Al₈TaTi₃ (Imm2) (+1% equibiaxial strain in (010)) was studied in PBEsol, where its atomic volume equals 16 Å³/atom.

Within PBEsol, YTaO4 (P-4m2) (at 2.5 GPa) is found to have an atomic volume of 11 Å³/atom. Experimentally, YTaO4 (P2/c) at ambient pressure has a volume of 12.22 Å³/atom (diffraction).